[r²SCAN+rVV10] ordered GeTe0.25Se0.75 in P3m1: volume per atom = 24.9 Å^3/atom
[DFT-r2SCAN] Cs2CaF4 in I4/mmm: volume per atom = 21.4 Å^3/atom
[BEEF-vdW] Ir2Ni in Immm: volume per atom = 13.5 Å^3/atom
[r²SCAN+rVV10] cubic zirconia: volume per atom = 10.9 Å^3/atom; vs measured: volume 11.34 Å³/atom (diffraction)